DFT results

| Formula | Space group | Case | Theory | Remark | Theoretical band gap [eV] | expt. |
|---|---|---|---|---|---|---|
| rhombohedral KTlPb2Cl6 | R3, rhombohedral | (10-10) in-plane biaxial strain of +2% | hybrid DFT (HSE06) | - | 3.86 | - |
| cubic LiScPtSi | F-43m, cubic | (001) in-plane biaxial strain of -2% | hybrid DFT (HSE06) | - | 1.56 | - |
| In2NP | P3m1 | - | AM05 | - | 0.00 | - |
| alpha-ZnP2 | P43212 | +2% biaxial strain in the (001) plane | HISS | - | 2.39 | unstrained ZnP2 (P43212): band gap 2.1 eV (single crystal, indirect gap) |
| KHS | P21/m | -2.4% biaxial strain in the (001) plane | hybrid DFT (HSE06) | - | 4.50 | - |
| 9R perovskite BaSiO3 | - | - | M05-2X | - | 9.11 | - |
| tetragonal Ti3Pt4 | I4/mmm, tetragonal | -0.8% uniaxial strain parallel to [100] | HSEsol | - | 0.00 | - |
| orthorhombic AgAuSn8 | C222, orthorhombic | (100) in-plane biaxial strain of -2% | hybrid DFT (HSE06) | - | 0.00 | - |
| rhombohedral CsSnBr3 | R-3c, rhombohedral | - | MS0 | - | 0.75 | - |
| SnPtS3Te | P3m1 | - | v2-sregTM | doubtful: the gap is so narrow that the bands may be crossed or inverted | 0.13 | - |
| tetragonal ordered Hf0.5Ti0.5RhAs | P-4m2, tetragonal | - | SOGGA11 | - | 0.95 | - |
| Cs2NaAlBr6 | Fm-3m | - | DD-r2SCANH | - | 5.44 | - |